First-principles data

Formula & Space group & Functional & Bulk modulus [GPa] & experimental value \\
\hline
Sr2GaSbO6 & P4/mmm & GGA-PBE & 139 & - \\
LuScSi$_{2}$O$_{7}$ & C2 & SevenNet-0+D3(BJ) (machine-learned potential) & 149 & - \\
YNbSi$_{4}$ & I4/mmm & MACE-MPA-0 (machine-learned potential) & 90 & - \\
Fe$_{5}$Mo$_{3}$ & Im$\bar{3}$m & EAM (force field) & 202 & - \\
BaMgGe & F-43m & GGA-PBEsol & 34 & - \\
Hg$_{3}$ZnSSe$_{3}$ & R3m & PET-OMat-S (machine-learned potential) & 46 & - \\
Y2ScGaN4 & R3m & GGA-PBEsol & 186 & - \\
In$_{2}$ScN$_{3}$ & Cmc2$_{1}$ & PET-OMAD-S+D3(BJ) (machine-learned potential) & 144 & - \\
NaCl-type SnS & - & WC & 64 & SnS (Pnma): bulk modulus = 36.6 GPa (synchrotron powder XRD under pressure) \\
B2 YZn & Pm$\bar{3}$m & LDA & 72 & bulk modulus = 64.2 GPa (single crystal, from single-crystal elastic constants) \\
ordered Ge$_{0.125}$Si$_{0.875}$ & I$\bar{4}$2m & GFN1-xTB (tight binding) & 82 & - \\
YF$_{3}$ & Pm$\bar{3}$m & r²SCAN & 77 & - \\
lonsdaleite Ge & - & GGA-PBE & 59 & Ge (4-coordinated, Fd-3m): bulk modulus = 75 GPa \\
ScAl5N6 & R3 & SevenNet-l3i5 (machine-learned potential) & 180 & - \\
MoHfP2 & P-3m1 & MACE-MPA-0 (machine-learned potential) & 195 & - \\
LiTlIn$_{2}$C$_{2}$ & P$\bar{6}$m2 & PET-MAD-S 1.6 (machine-learned potential) & 33 & - \\